{"compound": "Na2U3F12", "space_group": "P3", "method": "PBEsol", "cell volume per atom [Å^3/atom]": 14.0}
{"compound": "CdBaS2", "space_group": "Pnma, no. 62", "method": "r2SCAN+rVV10", "cell volume per atom [Å^3/atom]": 26.3, "experimental value": "volume 26.38 Å³/atom (diffraction)"}
{"compound": "SrBiO2Br", "space_group": "Cmcm", "method": "PBE", "cell volume per atom [Å^3/atom]": 22.1, "experimental value": "volume 20.88 Å³/atom (diffraction)"}
{"compound": "MoAlO4", "space_group": "P-1, no. 2", "method": "r2SCAN+U", "cell volume per atom [Å^3/atom]": 9.9}
{"compound": "MnBiSe2Br", "space_group": "C2/m, no. 12", "method": "r2SCAN+rVV10", "cell volume per atom [Å^3/atom]": 25.6}
{"compound": "LaRhAgSn2", "space_group": "P4/nmm", "method": "r2SCAN", "cell volume per atom [Å^3/atom]": 23.2}
{"compound": "half-Heusler HfRhAs", "space_group": "F-43m", "method": "PBE", "cell volume per atom [Å^3/atom]": 18.8}
{"compound": "Ni4CuO5", "space_group": "C2/m, no. 12", "method": "r2SCAN", "cell volume per atom [Å^3/atom]": 9.1}